Simulation summary

At the DFT-PBEsol level, Ir10MoTa [C2/m] shows a polycrystalline longitudinal sound velocity of 5.598 km/s, a polycrystalline transverse sound velocity of 3.257 km/s and an elastic Debye temperature θD of 442.8 K.
According to DFT-r2SCAN, Ga2Au2ScSr [P-3m1] has a formation energy per atom of -0.82 eV/atom.
At the sX-LDA level, rucklidgeite (Bi2PbTe4) shows a calculated direct band gap of 0.781 eV.
At the HSE03 level, Sn4PdCo2 [R-3m] ((0001) in-plane biaxial strain of +1.5%) shows a mean atomic volume of 19.0 Å^3/atom.
According to DFT-PBEsol, zinc-blende gallium antimonide (strained +3.6% in shear between [001] and [110]) (remark: without LO-TO splitting) has a highest Γ-point phonon frequency of 223 1/cm. Measurements on unstrained GaSb (zinc blende, F-43m) find a highest zone-centre phonon of 225.6 cm⁻¹ (Raman scattering).
According to DFT-r2SCAN, TlKS5 [Cm] has a calculated direct band gap of 1.872 eV.
At the PET-OMAD-S (machine-learned potential) level, ordered Sn0.5Ge0.2Si0.3 [R3m] shows a formation energy per atom of 0.16 eV/atom.
According to DFT-r2SCAN, Ni5Mo [Cmmm] (pressure: 2 GPa) has a cell parameter a of 3.556 Å, a lattice parameter b of 10.51 Å, a lattice parameter c of 3.567 Å, a density of 9.700 g/cm^3, a mean NN distance of 2.476 Å and a minimum distance from Mo to its nearest neighbors of 2.477 Å.
At the DFT (LDA) level, InGaSb2 [P4/nmm] shows a DOS within ~0.4 eV of EF of 0.399 states/eV per atom.
At the mBEEF level, MnYSi [P4/nmm] shows a formation energy per atom of -0.55 eV/atom.
At the SCAN+rVV10 level, GaPt2Hf [P63/mmc] ((11-20) in-plane biaxial strain of +1.5%) shows a DOS within ~0.2 eV of EF of 0.353 states/eV per atom, an energy relative to the unstrained structure of 7.854 meV atom⁻¹ and a mean in-plane normal stress in the tension-positive convention of 4.855 GPa.
At the DFT-HSE06 level, Al3TaTi2 [Cmmm] shows a wavenumber of the lowest-lying optical phonon at the Brillouin zone centre (negative if imaginary) of 190.9 1/cm.
At the DFT (LDA) level, CuLiNaPS4 [I-4] (remark: doubtful: the cell and its end members may not have kept one structure) shows an energy relative to the composition-weighted average of Na2CuPS4 and Li2CuPS4 in their I-4 forms of -12.68 meV atom⁻¹.
At the DFT-r2SCAN level, ordered Cs0.5K0.5LiTe [P-3m1] shows a mean atomic volume of 33.6 Å^3/atom.
According to DFT-PBEsol, RuLaSrBaO6 [R3] (remark: not the ground state) has a polycrystalline transverse sound velocity of 2.585 km/s and an elastic Debye temperature θD of 351.6 K.
At the PET-MAD-S 1.6 (machine-learned potential) level, SnHgAg2S3Te [Cm] shows a wavenumber of the lowest-lying optical phonon at the Brillouin zone centre (negative if imaginary) of 21.83 1/cm.
At the PET-OMat-S (machine-learned potential) level, LaLiTe2 [P-3m1] shows a wavenumber of the lowest-lying optical phonon at the Brillouin zone centre (negative if imaginary) of 78.42 1/cm.
According to CAM-B3LYP, Sc2Se2Te [Immm] (pressure: 2 GPa) has a calculated direct band gap of 4.707 eV.
At the DFT-r2SCAN level, MgNbGa2 [P4/mmm] shows a phonon-limited basal-plane resistivity at 300 K of 27.35 μΩ·cm, a phonon-limited electrical resistivity ρc at 300 K of 19.51 μΩ·cm, an e-ph coupling constant of 0.677 and a mean free path of electrons at 300 K of 5.138 nm.
At the PET-OMat-S (machine-learned potential) level, ZrMgBaSe4 [P4/nbm] ((001) in-plane biaxial strain of +1.6%) shows a wavenumber of the lowest-lying optical phonon at the Brillouin zone centre (negative if imaginary) of 35.71 1/cm.
At the revTPSS level, Al2Cu3Ta [P4/mmm] shows a DOS within ~0.2 eV of EF of 0.303 states/eV per atom.
At the DFT-HSE06 level, barium orthostannate (Ba2SnO4) [P21/m] shows an average distance between Sn and its 4 nearest neighbours of 1.955 Å.
At the DFT-HSE06 level, CuRhTe4 [P2/m] (-0.8% uniaxial deformation along [100]) shows a DOS within ~0.2 eV of EF of 0.230 states/eV per atom.
According to DFT-PBEsol, ZrVNiSi3 [Amm2] (remark: without LO-TO splitting) has a highest Γ-point phonon frequency of 406 1/cm.
According to HSEsol, Sr4AsBiO [I4mm] (at the lattice parameters of Sr4SbBiO) has a calculated bandgap energy of 1.51 eV.
At the GW (G0W0 from HSE06) level, Cd3LiRbO4 [Cm] shows a calculated direct band gap of 2.336 eV.
At the DFT-r2SCAN level, Sc2SSe2 [Immm] shows a mean atomic volume of 23.3 Å^3/atom.
At the DFT-PBEsol level, ordered Ga0.5Al0.5N [Pmn21] ((001) in-plane biaxial strain of -4.5%) shows a mean atomic volume of 10.2 Å^3/atom.
According to r2SCAN+D3(BJ), HfS2 [R-3m] (+1% uniaxial strain along [0001], other dimensions held) has an energy relative to the unstrained structure of 0.137 meV atom⁻¹ and a uniaxial stress (tension positive) of 0.327 GPa.
At the DFT (LDA) level, Cd2BaS3 [Immm] shows a mean atomic volume of 22.8 Å^3/atom.
At the DFT (LDA) level, Hf3Te2Se [R32] shows a bulk modulus K of 126 GPa.
According to DFT-r2SCAN, HfMgK2Te4 [I-42m] (remark: without LO-TO splitting) has a highest Γ-point phonon frequency of 256 1/cm.